With OFR2, we obtain for orthorhombic dicobalt silicide a lattice constant a of 4.827 Å, a lattice constant b of 3.683 Å and a lattice constant c of 6.959 Å. In the lab, it shows a = 4.918, b = 3.738, c = 7.109 Å (diffraction, on the paper's own axes).
Calculations on ZrPt (Cmcm) with r²SCANh yield a lattice constant a of 3.404 Å, a lattice constant b of 10.411 Å and a lattice constant c of 4.293 Å.